compound, space group, functional, cell volume per atom [A^3/atom], experimental value
TiVGe2Si2, F222, r²SCAN, 14.1, -
ordered Al0.75Ga0.25Sb, P-43m, PET-OMat-S (machine-learned potential), 30.2, -
L10 NiFe, -, CHGNet 0.3.0 (machine-learned potential), 11.2, volume = 11.49 Å³/atom (diffraction)
Sc3AlInN5, Imm2, PET-OMat-S (machine-learned potential), 11.3, -